Calculated properties

Ba3Nb4O12 (No. 229), neutral Ba(Nb), supercell of 38 atoms / DFT-LDA / electronic density of states near the Fermi level (within about 0.4 eV) 0.077 states/eV per atom
RhCo4(10-11) (No. 166), 4.4 Å thick layer / PET-OMat-S (machine-learned potential) / surface energy γ 2.35 J/m^2
Pu (plutonium) (No. 70), (100) surface plane, 9.6 Å thick layer / HSE / electronic density of states near the Fermi level (within about 0.2 eV) 0.962 states/eV per atom
MgSc14Hf (P4/mmm), neutral Sc vacancy (site 4 of 5), 32-atom cell, from the pure elements / r²SCAN / ΔE_f 2.06 eV
Ag14GaSn (No. 38), neutral v(Ag) (site 7 of 7), pure-element reservoirs, 32-atom supercell / SG4 (remark: doubtful: it includes the strain energy of another functional's geometry) / ΔE_f 1.05 eV
CoCuO3 (No. 148), neutral v(Co), pure-element reservoirs, 40-atom supercell / HSE (remark: doubtful: it includes the strain energy of another functional's geometry) / ΔE_f -1.74 eV
perovskite BiRhO3(001), 10.6 Å thick layer / HSE / theoretical energy band gap 1.55 eV [experiment: bulk BiRhO3 (Pnma): band gap 1.3 eV (powder, diffuse reflectance)]
La3Ag2Zn, (110) film, thickness ≈ 11 Å, indexed as {110} in the underlying cubic cell, Y substituted for the outermost La / GGA-PBEsol / electronic density of states near the Fermi level (within about 0.2 eV) 1.113 states/eV per atom
Au3InBi2 (No. 12), Zn(In), 1 in every 6 substituted / vdW-DF3-opt2 (remark: doubtful: it includes the strain energy of another functional's geometry) / ΔE_sub 0.38 eV
CaCu4Al8 (C2/m) / HSE / electronic density of states near the Fermi level (within about 0.4 eV) 0.200 states/eV per atom
scheelite-type BaWO4 (I41/a), Ca substituting for Ba, 1 in 4 / DD-r2SCANH / theoretical largest energy gap near the Fermi level 7.666 eV / theoretical gap between the highest occupied and lowest unoccupied levels 7.666 eV
CsNa2F3 (No. 71), O(F) (6-fold site), 1 in every 15 substituted / HSE / ΔE_sub 4.12 eV